Simulation summary

Crystal  Symmetry  Case  experimental value  Theory  Remark  Result
Ti2CO  R-3m  -  -  PBE  -  density of states within about 0.2 eV of the Fermi energy 0.416 states/eV per atom
ScSbSeSTe  -  two-dimensional structure  -  LDA  doubtful  IP 6.31 eV
SnGeC6  P-42m  -  -  PBE  -  mh* (harmonic average over directions) 0.420 mₑ; Hill shear modulus 166.2 GPa; VRH-averaged elastic modulus E 398.1 GPa; second-order elastic constant C11 361.9 GPa; second-order elastic constant C12 131.2 GPa
Pt3TeSe5  P3m1  +2.4% biaxial strain in the (0001) plane  -  rev-vdW-DF2  -  elastic strain energy 12.12 meV per atom; mean in-plane stress (negative in compression) 3.801 GPa
wurtzite aluminum antimonide  -  -  AlSb (F-43m): volume = 28.86 Å³/atom (diffraction)  LDA  -  atomic volume 28.4 Å^3/atom
GeS  R3m  -0.75% biaxial strain in the (0001) plane  unstrained GeS (Pnma): smallest direct gap = 1.59 eV (single crystal, 295 K, photoreflectance)  GW (G0W0@PBE)  doubtful: the step to a band edge, which was taken from another method's bands, may not hold here  computed minimum direct energy gap 0.295 eV
AlB2-type yttrium diboride  -  -  volume = 11.98 Å³/atom (diffraction)  CHGNet 0.3.0 (machine-learned potential)  -  atomic volume 12.2 Å^3/atom
15R-ZnS  R3m  -  ZnS (hexagonal (C6v)): electron mass = 0.28 m_e (single crystal)  PBEsol  -  electron effective mass m* 0.17 mₑ
HfZrAs3Se  P4mm  +1% biaxial strain in the (110) plane  -  r2SCAN  -  computed bandgap 0.00 eV
Zr2MoTiSe8  -  two-dimensional structure  -  LDA  -  magnetization M 0.00 Bohr magnetons per atom
orthorhombic LaScO3  Pnma  +2% biaxial strain in the (001) plane, other dimensions held  unstrained LaScO3 (Pnma): band gap = 6.0 eV (onset of optical conductivity)  PBEsol  -  computed minimum direct energy gap 3.922 eV
HfPtSi2  Pmc21  -3.6% biaxial strain in the (010) plane  -  PBE  -  atomic volume 15.9 Å^3/atom
CuCrGeO4  P6222  -  -  PBE+U  -  formation energy -1.58 eV per atom
Ag6InSn  P4/mmm  -1.5% biaxial strain in the (001) plane  -  LDA  doubtful  density of states within about 0.2 eV of the Fermi energy 0.312 states/eV per atom; elastic strain energy 2.625 meV per atom
FeNi2  I4/mmm  -  -  PET-OMat-S (machine-learned potential)  -  formation energy -0.05 eV per atom
insoluble anhydrite (calcium sulfate)  -  -0.8% biaxial strain in the (001) plane  -  PET-OMat-S (machine-learned potential)  -  elastic strain energy 0.765 meV per atom; mean in-plane stress (negative in compression) -1.202 GPa
TaAlN2  P-3m1  -  -  SevenNet-l3i5 (machine-learned potential)  -  softest optical mode frequency at q = 0 (negative if unstable) 117.0 1/cm
HfNiGe2Si2  F222  on the lattice of TiNiGe2Si2  -  PBEsol  -  density of states within about 0.2 eV of the Fermi energy 0.534 states/eV per atom
K2CuSb  Cmcm  +2% biaxial strain in the (001) plane, other dimensions held  -  TASK  -  electron effective mass m* 0.49 mₑ
Hf2PtS2Se4  P3m1  -  -  rev-vdW-DF2  -  mass density 7.564 g/cm^3; average nearest-neighbor distance 2.571 Å; lattice constant a 3.683 Å; c-axis lattice parameter 17.42 Å; average of the 6 shortest interatomic distances from the Hf site 2.638 Å
barium manganite  P63mc  -  -  WC  doubtful: so small a gap may close between the k-points  computed bandgap 0.07 eV
MgSn2ZnO4  I4mm  -  -  PBEsol  doubtful: it includes the strain energy of another functional's geometry  formation energy -1.46 eV per atom
tetragonal tin monoxide  -  +3% biaxial strain in the (001) plane  -  r2SCAN+rVV10  doubtful: it includes the strain energy of another functional's geometry  elastic strain energy 34.18 meV per atom
Cu3Au-type TaIr3  -  -  -  PET-MAD-S 1.6 (machine-learned potential)  without LO-TO splitting  highest-frequency Γ mode without LO–TO splitting 169 1/cm